Formula	Symmetry	Case	Method	Result	lab value
ZnBeS2	#156	-	DFT-PBE	Debye temperature ΘD from the average sound velocity 461.4 K	-
antifluorite sodium telluride	-	-1% [001] uniaxial strain	DFT-PBEsol	density 3.033 g/cc; average nearest-neighbour interatomic distance 3.137 angstrom; smallest first-neighbour distance of tellurium 3.137 angstrom; maximum first-shell Te–neighbour separation r_max 3.137 angstrom; strain averaged over the two transverse directions 0.278 %	unstrained Na2Te (Fm-3m): density = 2.9 g/cm³
bcc sodium	-	-	PET-OMAD-S (machine-learned potential)	G_Hill 2.15 GPa; Hill-averaged Young's modulus 5.93 GPa; stiffness matrix element C11 8.31 GPa; stiffness matrix element C12 7.85 GPa; stiffness matrix element C44 6.13 GPa; highest zone-center phonon frequency of the computed cell 127.1 cm-1	shear modulus = 2.53 GPa (bcc, 298 K), Young's modulus = 6.79 GPa (bcc), C11 = 7.39 GPa (bcc, single crystal), C12 = 6.1 GPa (single crystal, 300 K), C44 = 4.19 GPa (single crystal, 299 K, adiabatic)
IrRh3	Pm-3m	-	DFT-PBE	density of states within about 0.4 eV of the Fermi energy 1.322 states/eV per atom; mixing energy relative to Ir and Rh in the Fm-3m structure 1.089 meV/atom	-
rock-salt RbI	Fm-3m	-	DFT-PBEsol	ν (Hill average) 0.294; polycrystalline longitudinal sound velocity 2.232 km s⁻¹; transverse sound velocity vt of the polycrystalline aggregate 1.205 km s⁻¹; Debye temperature ΘD from the average sound velocity 109.7 K	Poisson's ratio = 0.304 (NaCl structure, polycrystal, 298 K, Voigt-Reuss-Hill average of single-crystal constants, from single-crystal elastic constants), longitudinal speed of sound = 2.24 km/s (B1, polycrystal), transverse speed of sound = 1.198 km/s (298 K), Debye temperature = 115 K (NaCl type)
B3 beryllium selenide	-	-	DFT-PBE	atomic volume 17.4 Å3/atom	-
Cu3Bi2	P-3m1	-	DFT-PBEsol	density of states within about 0.2 eV of the Fermi energy 0.369 states/eV per atom; stiffness matrix element C11 81.28 GPa; stiffness matrix element C12 78.38 GPa; stiffness matrix element C13 72.75 GPa; stiffness matrix element C33 98.44 GPa; stiffness matrix element C44 41.66 GPa	-
SnAg2	#166	-	DFT-PBEsol	c-axis resistivity–mean free path product 12.24 10⁻¹⁶ Ω m²	-
Mo2PbBaO8	#82	-	PET-OMAD-S (machine-learned potential)	atomic volume 15.6 Å3/atom	-
purple gold (AuAl2)	-	-	DFT-PBEsol	density of states within about 0.2 eV of the Fermi energy 0.303 states/eV per atom; average band velocity magnitude at EF 10.88 10⁵ m/s; direction-averaged Drude plasma frequency 7.605 eV; bulk resistivity × MFP, directional mean 10.18 10⁻¹⁶ Ω m²	-
anti-CdCl2-type cesium oxide	-	-	HSE06@PBE	theoretical E_gap 2.31 eV	band gap = 2.0 eV (approximate)
InBPSb	#160	biaxially strained by +3% in the (0001) plane, cell otherwise fixed	HSE06@PBE	theoretical direct band gap 1.002 eV	-